We ran HSE06 hybrid DFT on In$_{5}$Zn (#65) and found that its theoretical band gap is 0.00 eV.

We ran HSE06+D3 on C$_{7}$H$_{5}$NO$_{5}$ (#2) (+1.5% isotropic strain within the (001) plane) and found that its volume is 10.0 Å³/atom. In experiments on unstrained C7H5NO5 (P-1), the volume is 9.91 Å³/atom (120 K, diffraction).

When CuNi$_{2}$ (#10) is calculated with DFT (PBEsol), the mean distance from the Ni site to its 12 nearest neighbours is 2.468 Å.

When Nb$_{3}$Ta$_{3}$HfC$_{7}$ (#160) (at a pressure of 7.5 GPa) is calculated with DFT (PBEsol), the density of states within about 0.4 eV of the Fermi level is 0.306 states/eV per atom.

When LiNbO3-type ZnTiO3 (R3c) (+3.6% uniaxial strain along [0001]) is calculated with DD-r2SCANH, the theoretical smallest direct gap is 4.982 eV. When unstrained ZnTiO3 (R-3) is measured, the band gap is 3.1 eV.

We ran RPA@r2SCAN on MgZnSeTe (R3m) (remark: doubtful: it includes the strain energy of another functional's geometry) and found that its energy of formation is -0.94 eV/atom.

We ran evGW@r2SCAN on Ga$_{2}$In$_{2}$B$_{4}$AsP$_{7}$ (#1) (P1 atomic arrangement with 32% mixed pairs) (remark: doubtful: a label or description may not fit the structure that was computed) and found that its theoretical smallest direct gap is 1.106 eV.

When RuScNa$_{2}$O$_{6}$ (#123) (P4/mmm atomic arrangement with 33% mixed pairs) is calculated with r2SCAN meta-GGA, the theoretical band gap is 0.00 eV.